DFT-r2SCAN predicts that Na2LiSn2 (space group I41/a, tetragonal) has a ΔEf of -0.22 eV per atom.
r2SCAN+rVV10 gives CsKPa2Se6 (space group Fm-3m) a ΔEf of -1.59 eV per atom.
DFT-PBE gives LaIr4B4 (space group P42/n, tetragonal) (nonmagnetic calculation) a ΔEf of -0.57 eV per atom.
HSE06+D3 gives Cr2CCl2 (space group P-3m1, trigonal) a ΔEf of -0.80 eV per atom.
r2SCAN+U predicts that TlMnPO4 (space group Pna21, orthorhombic) has a ΔEf of -2.18 eV per atom.
DFT-HSE06 gives Hg3Re2O8S2 (space group I213, cubic) a ΔEf of -1.08 eV per atom.
DFT-r2SCAN predicts that MgGeO2(OH)2 (space group P21/c, monoclinic) has a ΔEf of -1.84 eV per atom.
DFT-PBE predicts that TbPd2CuIn2 (space group P-3m1) has a ΔEf of -0.51 eV per atom.
DFT-r2SCAN predicts that GdPd5PtBi (space group P4/mmm) has a ΔEf of -0.52 eV per atom.
PBE0 predicts that RbSiF5 (space group Pc, monoclinic) has a ΔEf of -3.29 eV per atom.
r2SCAN+rVV10 predicts that NaCrAs (space group P4/nmm, tetragonal) has a ΔEf of -0.43 eV per atom.
DFT-PBEsol predicts that Na2BeB2O5 (space group C2/c, monoclinic) has a ΔEf of -2.41 eV per atom.
DFT-r2SCAN predicts that ErAu (space group Pm-3m, cubic) has a ΔEf of -0.96 eV per atom.
DFT-r2SCAN predicts that delafossite AgInO2 (space group R-3m) has a ΔEf of -1.24 eV per atom.
r2SCAN+U gives K3MgNi2F9 (space group P4/mmm) a ΔEf of -2.98 eV per atom.
DFT-r2SCAN predicts that Nb2Fe3Si (space group P63/mmc) has a ΔEf of -0.35 eV per atom.
DFT-r2SCAN gives Bi2WO6 (bismuth tungsten oxide) (space group Fmm2, orthorhombic) a ΔEf of -1.83 eV per atom. Experiment gives Bi2WO6 (Pca21) a formation enthalpy of -1441 kJ/mol (oxide-melt solution calorimetry).
DFT-PBE predicts that Mo2CrB2 (space group P4/mbm) has a ΔEf of -0.46 eV per atom.
DFT-PBE predicts that PrRu2Si2 (space group I4/mmm, tetragonal) has a ΔEf of -0.85 eV per atom.
DFT-PBE predicts that La5V4N10 (space group I4/mmm, tetragonal) has a ΔEf of -1.23 eV per atom.
DFT-r2SCAN predicts that MgScAlO4 (space group R3m) has a ΔEf of -3.36 eV per atom.
DFT-r2SCAN gives BaIn2 (space group Imma, orthorhombic) a ΔEf of -0.66 eV per atom.
DFT-PBE gives wurtz-stannite Cu2CdSiS4 a ΔEf of -0.52 eV per atom.
r2SCAN+rVV10 predicts that SrNiN (space group Pnma, orthorhombic) has a ΔEf of -0.62 eV per atom.
r2SCAN+rVV10 gives Cs2LiGaF6 (space group P-3m1, trigonal) a ΔEf of -3.13 eV per atom.
r2SCAN+rVV10 predicts that Ba2Si5Se12 (space group P1, triclinic) has a ΔEf of -0.90 eV per atom.
r2SCAN+U gives Na2FeO3 (space group P1, triclinic) a ΔEf of -1.61 eV per atom.
DFT-r2SCAN predicts that LuHg2F7 (space group Imm2, orthorhombic) has a ΔEf of -2.62 eV per atom.
DFT-r2SCAN gives NaFe2As2 (space group Pm) a ΔEf of -0.27 eV per atom.
DFT-r2SCAN predicts that K2AgCuF6 (space group P4/mmm, tetragonal) has a ΔEf of -2.23 eV per atom.
DFT-r2SCAN gives Zn2Ru5Se10S2 (space group Pca21, orthorhombic) a ΔEf of -0.57 eV per atom.
DFT-PBE predicts that Ag2Be6S7 (space group I-4m2, tetragonal) has a ΔEf of -0.79 eV per atom.